Calculated properties

| Formula | Symmetry | Case | Functional | Remark | Result | experiment |
|---|---|---|---|---|---|---|
| HfTi3Si4 | Pm | - | WC | - | density of states N(E) averaged over approximately EF ± 0.2 eV 0.289 states/eV per atom | - |
| Cu3Au-type InPt₃ | - | - | DFT (PBE) | - | density of states N(E) averaged over approximately EF ± 0.2 eV 0.791 states/eV per atom; Fermi-surface average of vF 3.792 10⁵ m/s; isotropic shear modulus μ (Hill approximation) 64.73 GPa; Young's modulus E in the Hill approximation 175.1 GPa; C11 258.1 GPa; C12 167.3 GPa | - |
| L11 NiCu | - | - | DFT (PBE) | doubtful | density of states N(E) averaged over approximately EF ± 0.2 eV 0.880 states/eV per atom; degree of spin polarisation around EF -29.73 % | - |
| RuCoSi4 | R-3m | - | DFT (PBEsol) | - | density of states N(E) averaged over approximately EF ± 0.2 eV 0.345 states/eV per atom | - |
| Fe₃Si | Fm3̄m, no. 225 | with the lattice vectors of Fe₃Al | DFT (PBEsol) | - | density of states N(E) averaged over approximately EF ± 0.2 eV 0.777 states/eV per atom; Fermi-surface average of vF 2.733 10⁵ m/s; degree of spin polarisation around EF -16.71 %; highest spin moment of any atom 2.549 μB | unstrained Fe3Si (Fm-3m): ordered moment = 2.4 μB (for Fe) |
| MgO₂ | Fm3̄m, no. 225 | - | revTPSS | - | density of states N(E) averaged over approximately EF ± 0.2 eV 1.103 states/eV per atom; Fermi-surface average of vF 3.872 10⁵ m/s | - |
| Hf2MoTi2N5 | Imm2 | on the lattice of Hf2ZrTi2N5 | DFT (PBEsol) | - | density of states N(E) averaged over approximately EF ± 0.2 eV 0.554 states/eV per atom | - |
| ZrRuSi | P-62m | +3% biaxial strain in the (11-20) plane | DFT (PBEsol) | - | density of states N(E) averaged over approximately EF ± 0.2 eV 0.455 states/eV per atom; energy relative to the unstrained structure 28.96 meV/atom; average in-plane stress (tensile positive) 9.712 GPa | - |
| CsCl-type LiAu | - | sheared by +4.5% between the [001] and [110] axes | DFT (PBE) | - | density of states N(E) averaged over approximately EF ± 0.2 eV 0.250 states/eV per atom | - |
| CoIn₃Cu₂ | P4mm, no. 99 | under an applied pressure of 1.5 GPa | DFT (PBE) | - | density of states N(E) averaged over approximately EF ± 0.2 eV 0.737 states/eV per atom; degree of spin polarisation around EF -32.42 %; highest spin moment of any atom 0.880 μB | - |
| FeRhNi₂ | Fm3̄m, no. 225 | - | DFT (PBE) | doubtful: a missing or small moment may come from starting with too little spin, or none | density of states N(E) averaged over approximately EF ± 0.2 eV 1.813 states/eV per atom; Fermi-surface average of vF 2.378 10⁵ m/s | - |
| Ti2O3 | R-3c | - | PW91 | doubtful | density of states N(E) averaged over approximately EF ± 0.2 eV 0.432 states/eV per atom | - |
| TiTaN2 | P3m1 | +2.4% biaxial strain in the (0001) plane | DFT (PBEsol) | - | density of states N(E) averaged over approximately EF ± 0.2 eV 0.642 states/eV per atom; Fermi-surface average of vF 3.024 10⁵ m/s; energy relative to the unstrained structure 10.16 meV/atom; average in-plane stress (tensile positive) 5.856 GPa | - |
| AlB2-type TiB2 | P6/mmm | - | r2SCAN meta-GGA | - | density of states N(E) averaged over approximately EF ± 0.2 eV 0.135 states/eV per atom; isotropic shear modulus μ (Hill approximation) 267.4 GPa; Young's modulus E in the Hill approximation 597.5 GPa; C11 678.5 GPa; C12 66.53 GPa; C13 101.3 GPa | shear modulus = 263 GPa (isotropic average), Young's modulus = 530 GPa (hexagonal), C11 = 690 GPa (hexagonal, single crystal, 298 K), C12 = 56.5 GPa (single crystal, 300 K, rectangular parallelepiped resonance), C13 = 95.25 GPa (single crystal, 300 K) |
| Li₃AgAuF₅ | Imm2, no. 44 | - | DFT-LDA | doubtful | density of states N(E) averaged over approximately EF ± 0.2 eV 0.217 states/eV per atom | - |
| NbOS | Cmmm, no. 65 | - | DFT (PBE) | - | density of states N(E) averaged over approximately EF ± 0.2 eV 0.534 states/eV per atom | - |
| YZrPt₄ | F4̄3m, no. 216 | with the lattice vectors of ScZrPt₄ | DFT (PBE) | - | density of states N(E) averaged over approximately EF ± 0.2 eV 0.583 states/eV per atom | - |
| BiTe | R3̄m, no. 166 | (0001) biaxial strain, ε∥ = +2.25%, ε⊥ = 0 | DFT (PBEsol) | - | density of states N(E) averaged over approximately EF ± 0.2 eV 0.657 states/eV per atom; average in-plane stress (tensile positive) 2.859 GPa | - |
| Cd₂CuO₃ | Immm, no. 71 | biaxially strained by +1% in the (100) plane | DFT (PBE) | - | density of states N(E) averaged over approximately EF ± 0.2 eV 0.139 states/eV per atom | - |
| HAuO2 | Pmn21 | at 10 GPa | revPBE+D3(BJ) | - | density of states N(E) averaged over approximately EF ± 0.2 eV 0.371 states/eV per atom | - |
| Ta2CN | P4/mmm | - | DFT (PBEsol) | - | density of states N(E) averaged over approximately EF ± 0.2 eV 0.362 states/eV per atom; Fermi-surface average of vF 9.686 10⁵ m/s | - |
| CuSb₂Au | Cmmm, no. 65 | - | DFT (PBE) | - | density of states N(E) averaged over approximately EF ± 0.2 eV 0.410 states/eV per atom | - |
| Pb5C4Ge | R3m | at 5 GPa | DFT (PBEsol) | - | density of states N(E) averaged over approximately EF ± 0.2 eV 0.190 states/eV per atom | - |
| HfSiO | P4/nmm, no. 129 | - | PBE+D3(BJ) | doubtful | density of states N(E) averaged over approximately EF ± 0.2 eV 0.145 states/eV per atom | - |
| Pt3Al | Pm-3m | on the lattice of Pt3Ni | DFT (PBE) | - | density of states N(E) averaged over approximately EF ± 0.2 eV 0.664 states/eV per atom; Fermi-surface average of vF 3.843 10⁵ m/s | - |
| Hf₅MoC₄ | P3̄m1, no. 164 | - | vdW-DF-cx | - | density of states N(E) averaged over approximately EF ± 0.2 eV 0.374 states/eV per atom | - |
| Ta₂S₅ | Cmmm, no. 65 | under an applied pressure of 4.5 GPa | revTPSS | - | density of states N(E) averaged over approximately EF ± 0.2 eV 0.505 states/eV per atom | - |
| AlB2-type YB₂ | - | biaxially strained by +1% in the (0001) plane | DFT (PBE) | - | density of states N(E) averaged over approximately EF ± 0.2 eV 0.318 states/eV per atom; Fermi-surface average of vF 6.038 10⁵ m/s; energy relative to the unstrained structure 2.677 meV/atom; average in-plane stress (tensile positive) 3.740 GPa | - |
| TiMoN₂ | P6₃/mmc, no. 194 | under an applied pressure of 4 GPa | SCAN | - | density of states N(E) averaged over approximately EF ± 0.2 eV 0.567 states/eV per atom | - |
| Pb2RuNbO6 | I4/m | - | DFT-LDA | - | density of states N(E) averaged over approximately EF ± 0.2 eV 0.385 states/eV per atom; degree of spin polarisation around EF -59.68 %; highest spin moment of any atom 0.747 μB | - |
| AuGaSeTe | R3m | - | vdW-DF-cx | - | density of states N(E) averaged over approximately EF ± 0.2 eV 0.190 states/eV per atom; Fermi-surface average of vF 3.979 10⁵ m/s | - |
| Al4AsN3 | Cm | - | optB88-vdW | - | density of states N(E) averaged over approximately EF ± 0.2 eV 0.054 states/eV per atom | - |